Computed values

We ran r2SCAN+SOC on the zirconium gallium carbide Zr2GaC (R3m) and found that its ΔH_f is -0.83 eV/atom.
When Te (P3121) is calculated with PET-OMAD-S (machine-learned potential), the elastic stiffness coefficient c44 is 45.64 GPa, the Hill-averaged Poisson ratio is 0.187, the v_L (polycrystal) is 3.207 km s⁻¹, the polycrystalline transverse sound velocity is 1.990 km s⁻¹ and the elastic-constant Debye temperature T_D is 206.1 K. When Te (P3121) is measured, the C44 is 31.8 GPa (single crystal), the Poisson's ratio is 0.33 (hexagonal), the longitudinal speed of sound is 2610 m/s (hexagonal, 293 K), the transverse speed of sound is 1.41 km/s (polycrystal, 98% dense, ultrasonic pulse-echo) and the Debye temperature is 153 K (low temperature limit).
When BeCd4Se5 (I-4) is calculated with MACE-MPA-0 (machine-learned potential), the atomic volume is 26.9 Å3/atom.
When InGaSbAs (P4/nmm) is calculated with HSE06 hybrid DFT, the atomic volume is 23.2 Å3/atom.
We ran DFT (PBEsol) on the strontium manganese germanide SrMnGe (P4/nmm) (-2% [001] uniaxial strain) and found that its a-axis length is 3.984 Å, its length of lattice vector c is 8.856 Å, its volumetric mass density is 5.084 g/cm^3, its ⟨d_NN⟩ is 2.663 Å, its shortest bond length from Ge to its first coordination sphere is 2.423 Å and its longest Ge–neighbour distance in the first coordination sphere is 2.423 Å. Measurements on unstrained SrMnGe (P4/nmm) find a = 4.4, c = 7.52 Å (diffraction).
When V2AlC MAX phase (P63/mmc) (-3% uniaxial strain along [11-20]) is calculated with PET-MAD-S 1.6 (machine-learned potential), the lowest zone-center optical phonon frequency (negative if imaginary) is 105.6 cm-1.
We ran HISS on Sn6SiO8 (F-43m) and found that its m_e* is 0.48 m₀.
When TaWS3Te (P3m1) is calculated with HSE06+D3(BJ), the electronic DOS in a window of about ±0.2 eV centered on the Fermi energy is 0.341 states/eV per atom, the VRH shear modulus G is 46.97 GPa, the E_Hill is 115.6 GPa, the elastic stiffness coefficient c11 is 229.3 GPa, the elastic stiffness coefficient c12 is 51.15 GPa and the elastic stiffness coefficient c13 is 13.00 GPa.
When the hafnium tantalum nitride HfTaN2 (P-3m1) is calculated with DFT (PBEsol), the ΔH_f is -1.32 eV/atom.
When the scandium indium tungsten oxide ScInW2O8 (P-3m1) (under 2 GPa pressure) is calculated with r2SCAN meta-GGA, the atomic volume is 17.1 Å3/atom.
When Ba2Sr2P2O (I4/mmm) (biaxial ε_∥ = +1%, (001) plane) is calculated with SevenNet-0+D3(BJ) (machine-learned potential), the atomic volume is 28.2 Å3/atom.
When PtCu2Al intermetallic (F-43m) is calculated with SevenNet-0 (machine-learned potential), the lowest zone-center optical phonon frequency (negative if imaginary) is 112.4 cm-1.
When Ba3Br5Cl (Amm2) is calculated with TASK, the calculated bandgap energy is 5.95 eV.
When BaPdNiGa intermetallic (R3m) is calculated with DFT-LDA, the atomic volume is 21.1 Å3/atom.
When zinc-blende GaN (F-43m) is calculated with DFT-LDA, the atomic volume is 11.5 Å3/atom. In experiments on GaN (P63mc), the volume is 11.52 Å³/atom (diffraction).
We ran DFT (PBEsol) on GeSi7 (P-4m2) (-1.5% [001] uniaxial strain) and found that its calculated bandgap energy is 0.22 eV.
We ran PET-MAD-S 1.6 (machine-learned potential) on Mg5SSeTe3 (R3m) and found that its atomic volume is 29.8 Å3/atom.
We ran AM05 on the calcium gold arsenide CaAuAs (P63mc) (remark: doubtful: it includes the strain energy of another functional's geometry) and found that its ΔH_f is -0.85 eV/atom.
We ran DFT (PBEsol) on Al5C3N (P63mc) (biaxial ε_∥ = -1%, (0001) plane) and found that its lowest zone-center optical phonon frequency (negative if imaginary) is 80.06 cm-1, its ⟨ε_∞⟩ is 7.201 and its orientationally averaged refractive index in the long-wavelength limit is 2.683.
When Mg4YSc3Ir2 intermetallic (Amm2) (biaxial ε_∥ = -2.25%, (010) plane) is calculated with r2SCAN meta-GGA, the calculated bandgap energy is 0.00 eV.
We ran BLYP on MgIrZn intermetallic (Amm2) and found that its ΔH_f is -0.48 eV/atom.
When the copper silicide Cu3Si (Pm-3m) is calculated with DFT (PBEsol), the atomic volume is 11.5 Å3/atom.
We ran r2SCAN meta-GGA on Ba2MgB2S6 (C2/m) and found that its static dielectric constant is 12.7.
When the bismuth aluminum fluoride BiAlF6 (R-3) (under 8 GPa pressure) is calculated with PBEsol+D3, the atomic volume is 11.5 Å3/atom.
We ran DFT-LDA on V2Ir3Si (P4/mmm) and found that its electronic DOS in a window of about ±0.2 eV centered on the Fermi energy is 0.683 states/eV per atom.
We ran r2SCAN meta-GGA on Y4NbV3Si4 (I-42m) (on the lattice of Sc4NbV3Si4) and found that its spin polarization near the Fermi level is 7.58 % and its largest atomic spin magnetic moment is 0.238 μB.
When Ga4GeAs2Se (I-42m) is calculated with DFT (PBEsol), the atomic volume is 23.1 Å3/atom.
When CsNaCdO2 (C2/m) is calculated with r2SCAN meta-GGA, the ΔH_f is -1.30 eV/atom.
We ran DFT-LDA on BSi2P (I-42d) (remark: doubtful: the gap is so narrow that the bands may be inverted) and found that its harmonic mean of the directional hole effective masses is 0.296 m₀.
When Cd3Sn3Se5Te (P3m1) (in the Cd3Zn3Se5Te lattice) is calculated with HSE06 hybrid DFT, the calculated bandgap energy is 0.00 eV.
We ran r2SCAN meta-GGA on In3Al2PSb4 (R3m) (remark: without LO-TO splitting) and found that its highest-frequency Γ mode without LO–TO splitting is 415 cm-1.
When Y3CuAl3Sn2 intermetallic (P-62m) is calculated with HSE06 hybrid DFT, the atomic volume is 21.9 Å3/atom.